Calculated properties

PBE+D3(BJ) gives ordered GaTe<sub>0.25</sub>Se<sub>0.75</sub> [P3m1, no. 156] an effective mass of electrons of 0.09 m0.
GGA-PBEsol predicts that Sn<sub>2</sub>CoFe [P6/mmm, no. 191] (+2.4% isotropic strain within the (0001) plane) has a D(E) averaged from about 0.4 eV below to about 0.4 eV above E<sub>F</sub> of 0.885 states/eV per atom, a spin polarisation of the electronic states near the Fermi level of -11.75 % and a largest atomic spin magnetic moment of 2.097 μB.
DFT-LDA gives alpha-MgCl<sub>2</sub> an effective mass of electrons of 0.36 m0.
MACE-MPA-0 (machine-learned potential) gives InN (-3.6% isotropic strain within the (11-20) plane) a volume of 15.5 Å^3/atom. In experiments on unstrained InN (P63mc), the volume is 15.39 Å³/atom (diffraction).